* Lu (P63/mmc): PET-OMAD-S (machine-learned potential) average volume per atom 27 Å^3/atom [experimental value: volume = 29.69 Å³/atom (diffraction)]
* ordered GaSb0.5P0.5 (P-4m2, No. 115): optB88-vdW average volume per atom 26 Å^3/atom
* Ti2WZrGe4 (I-4m2, No. 119): PET-MAD-S 1.6 (machine-learned potential) average volume per atom 18 Å^3/atom
* GaAlN2 (R-3m): LDA average volume per atom 9 Å^3/atom
* zinc-blende ZnSe, (001)-plane biaxial strain: -2%: Stillinger-Weber (force field) average volume per atom 22 Å^3/atom [experimental value: unstrained ZnSe (F-43m): volume = 22.55 Å³/atom (diffraction)]
* Ca3BN3 (P4/mmm, No. 123), (001)-plane biaxial strain: -2.4%: SevenNet-l3i5 (machine-learned potential) average volume per atom 14 Å^3/atom [experimental value: unstrained Ca3BN3 (P4/mmm): volume = 14.78 Å³/atom (diffraction)]
* PbFCl-type lanthanum fluorosulfide: PET-MAD-S 1.6 (machine-learned potential) average volume per atom 19 Å^3/atom [experimental value: volume = 18.96 Å³/atom (diffraction)]
* V (Im-3m), at 16 GPa: MEAM (force field) average volume per atom 13 Å^3/atom [experimental value: V (Im-3m) at ambient pressure: volume = 13.72 Å³/atom (diffraction)]
* SrMgO2 (P4/mmm): PBEsol average volume per atom 14 Å^3/atom
* hcp Zn (P63/mmc), +1.2% biaxial strain in the (0001) plane: PBEsol average volume per atom 14 Å^3/atom [experimental value: unstrained Zn (P63/mmc): volume = 15.21 Å³/atom (diffraction)]
* AlB2-type TaB2 (P6/mmm): PBE average volume per atom 9 Å^3/atom [experimental value: volume = 8.81 Å³/atom (diffraction)]
* α-gallium nitride, (0001)-plane biaxial strain: -2.25%: PBEsol average volume per atom 11 Å^3/atom [experimental value: unstrained GaN (P63mc): volume = 11.52 Å³/atom (diffraction)]
* gold(I) sulfide (Pn-3m, No. 224): optB88-vdW average volume per atom 25 Å^3/atom [experimental value: volume = 21.09 Å³/atom (diffraction)]
* B2 CoAl (Pm-3m): SevenNet-0 (machine-learned potential) average volume per atom 12 Å^3/atom
* WGeTi (I4mm, No. 107): PBEsol average volume per atom 15 Å^3/atom
* B2 ruthenium aluminide (Pm-3m, No. 221): PBE average volume per atom 14 Å^3/atom [experimental value: volume = 13.39 Å³/atom (diffraction)]
* ZrRuCoSi2 (I-4m2): PBEsol average volume per atom 14 Å^3/atom
* AlB2-type zirconium diboride: r2SCAN+SOC average volume per atom 10 Å^3/atom [experimental value: volume = 10.18 Å³/atom (diffraction)]
* Au5Sn (F-43m, No. 216): PET-OMat-S (machine-learned potential) average volume per atom 20 Å^3/atom [experimental value: Au5Sn (R32): volume = 17.88 Å³/atom (diffraction)]
* NbWC2 (Pmm2, No. 25): PET-MAD-S 1.6 (machine-learned potential) average volume per atom 11 Å^3/atom
* B3 aluminum arsenide, (110)-plane biaxial strain: -1.6%: PET-OMat-S (machine-learned potential) average volume per atom 23 Å^3/atom [experimental value: unstrained AlAs (F-43m): volume = 22.67 Å³/atom (diffraction)]
* alpha-alane (aluminum hydride), (0001)-plane biaxial strain: -0.75%: PET-OMat-S (machine-learned potential) average volume per atom 9 Å^3/atom [experimental value: unstrained AlH3 (Pnnm): volume = 9.52 Å³/atom (293 K, diffraction)]
* marcasite-type iron diselenide: PET-OMAD-S (machine-learned potential) average volume per atom 16 Å^3/atom [experimental value: volume = 16.48 Å³/atom (50 K, diffraction)]
* delafossite CuGaO2 (R-3m), -1.2% biaxial strain in the (0001) plane: PBEsol average volume per atom 11 Å^3/atom [experimental value: unstrained CuGaO2 (R-3m): volume = 11.32 Å³/atom (diffraction)]